DFT results

We ran PBEsol on CSi7 (P-4m2) (-3% uniaxial strain along [110]) and found that its average volume per atom is 17.0 Å^3/atom.
We ran optB86b-vdW on AsPTe3 (C2/m) and found that its average volume per atom is 27.0 Å^3/atom.
We ran PBEsol on Ba2CdN2 (I4/mmm) (-0.5% uniaxial strain along [110]) and found that its average volume per atom is 23.2 Å^3/atom.
We ran SOGGA on Ag4In3 (I4/mmm) (at 20 GPa) and found that its average volume per atom is 16.4 Å^3/atom.
We ran PET-OMat-S (machine-learned potential) on PdAu5Zn4 (Cmmm) and found that its average volume per atom is 16.2 Å^3/atom.
When Sc4FePd (P4/mmm) is calculated with BEEF-vdW, the average volume per atom is 19.8 Å^3/atom.
We ran PBEsol on CaBiSe2Br (C2/m) (-1.5% biaxial strain in the (001) plane) and found that its average volume per atom is 28.9 Å^3/atom.
When MnCo2Fe9 (P4/mmm) is calculated with HSE06 (remark: doubtful: the cell isn't fully relaxed), the average volume per atom is 12.8 Å^3/atom.
When PdCu2Si (Amm2) is calculated with PET-OMat-S (machine-learned potential), the average volume per atom is 13.0 Å^3/atom.
When lithium aluminum diselenide (LiAlSe2) (Aem2) is calculated with LDA, the average volume per atom is 22.3 Å^3/atom.
When Er2Pt2In (P4/mbm) is calculated with PBEsol, the average volume per atom is 21.2 Å^3/atom.
When Ba2Ag4In3Ga (P-4m2) is calculated with PBEsol, the average volume per atom is 25.2 Å^3/atom.
We ran PBEsol on cubic antiperovskite Ca3GeO (Pm-3m) (+3% biaxial strain in the (001) plane) and found that its average volume per atom is 21.5 Å^3/atom. Experiment gives unstrained Ca3GeO (Pm-3m) a volume of 21.14 Å³/atom (diffraction).
When Cu2MnAlO4 (P-3m1) is calculated with CHGNet 0.3.0 (machine-learned potential), the average volume per atom is 11.0 Å^3/atom.
When C6H2F4O2 (P21/c) (at 0.5 GPa) is calculated with r²SCAN+D3(BJ), the average volume per atom is 10.0 Å^3/atom.
We ran HSE06 on digadolinium carbide (Gd2C) (R-3m) and found that its average volume per atom is 24.0 Å^3/atom.